Calculated properties

[HSE06+BSE] Al2GaN4Y (Pmm2): RI at 589 nm (incl. excitons) = 2.486
[HSE06+BSE] CdMg2O3 (P-3m1): RI at 589 nm (incl. excitons) = 2.066
[G0W0+BSE] wurtzite BeSe (P63mc), +1.5% shear strain between [1-100] and [11-20]: RI at 589 nm (incl. excitons) = 2.587
[HSE06+BSE] β-NOTa (P21/c), +1.6% (010) biaxial strain: RI at 589 nm (incl. excitons) = 2.957
[HSE06+BSE] BeSe2Zn (P-4m2): RI at 589 nm (incl. excitons) = 2.696
[HSE06+BSE] zinc blende gallium(III) nitride: RI at 589 nm (incl. excitons) = 2.561; vs observed: refractive index 2.5 (zincblende, at 413 nm)
[HSE06+BSE] Ca2SiO4 (Pbam): RI at 589 nm (incl. excitons) = 1.898; vs observed: Ca2SiO4 (larnite): refractive index 1.715 (at 589 nm, single tabulated value)
[HSE06+BSE] CsMgBr3 (P63/mmc): RI at 589 nm (incl. excitons) = 1.921
[HSE06+BSE] CaMgS2 (P4/mmm), +1.2% (001) biaxial strain: RI at 589 nm (incl. excitons) = 2.555
[HSE06+BSE] spinel magnesium orthogermanate: RI at 589 nm (incl. excitons) = 1.857; vs observed: refractive index 1.769 (powder, at 589 nm, grain immersion in white light)
[HSE06+BSE] Ga2O3 (R-3), at 3 GPa: RI at 589 nm (incl. excitons) = 2.006; vs observed: Ga2O3 (β, C2/m) at ambient pressure: refractive index 1.9 (approximate, near infrared)
[HSE06+BSE] 6H-carborundum (P63mc): RI at 589 nm (incl. excitons) = 2.660; vs observed: refractive index 2.67 (α, 6H)
[HSE06+BSE] CsI4K2Rb (P2/m): RI at 589 nm (incl. excitons) = 1.920
[HSE06+BSE] Mg3O4Zn (Cmmm), pressure: 2 GPa: RI at 589 nm (incl. excitons) = 1.907
[HSE06+BSE] Cl2Cs3I (P-3m1): RI at 589 nm (incl. excitons) = 1.802
[HSE06+BSE] hafnium zirconate (HfZrO4) (P-4m2), SL with (m, n) = (1, 1): RI at 589 nm (incl. excitons) = 2.353
[HSE06+BSE] Ba2HfO4 (I4/mmm): RI at 589 nm (incl. excitons) = 2.143
[HSE06+BSE] CaO2Sr (R-3m), -3% (11-20) biaxial strain: RI at 589 nm (incl. excitons) = 2.034
[G0W0+BSE] Al2CaF2O8Si2Sr (C2), -1.5% (010) biaxial strain: RI at 589 nm (incl. excitons) = 1.704
[HSE06+BSE] CuKMgS2 (P2/c): RI at 589 nm (incl. excitons) = 2.269
[G0W0+BSE] MgO2Zn (I41/amd), -0.75% (001) biaxial strain: RI at 589 nm (incl. excitons) = 1.938
[HSE06+BSE] YScO2S (P4mm): RI at 589 nm (incl. excitons) = 2.337
[G0W0+BSE] SSe2Sr3 (Immm): RI at 589 nm (incl. excitons) = 2.288
[HSE06+BSE] AlB2N3 (Imm2): RI at 589 nm (incl. excitons) = 2.197